DFT results

At the LDA level, C8 Si7 Sn1 (#8) (9 GPa) shows a calculated band gap of 1.54 eV. At the GW (G0W0 from LDA) level, Cu1 N2 Rb1 Ti1 (#115) (biaxial ε_∥ = +1.6%, (110) plane) shows a calculated band gap of 1.20 eV. At the r2SCAN level, Al3 C5 Zr3 (#194) (biaxial ε_∥ = +2%, (0001) plane) shows a calculated band gap of 0.00 eV. In the lab, unstrained Al3 C5 Zr3 (P63/mmc) shows a band gap of 0 eV (metallic, no gap). According to PBE, Zr₂InC MAX phase has a calculated band gap of 0.00 eV. According to HSE03, O9 Pb3 Sn2 Ti1 (#6) (biaxial ε_∥ = +1.6%, (001) plane) has a calculated band gap of 2.65 eV. At the HSE06 level, CdSnO3 (R32) (-1.5% biaxial strain in the (0001) plane) shows a calculated band gap of 2.13 eV. In experiments on unstrained CdSnO3 (Pnma), the optical gap is 3.0 eV (at an unstated temperature). At the rSCAN level, Mg1 Nb1 Sc2 (#25) (8 GPa) shows a calculated band gap of 0.00 eV. At the HSE06@PBE level, Mg1 O6 Sn5 (#8) (6 GPa) shows a calculated band gap of 0.61 eV.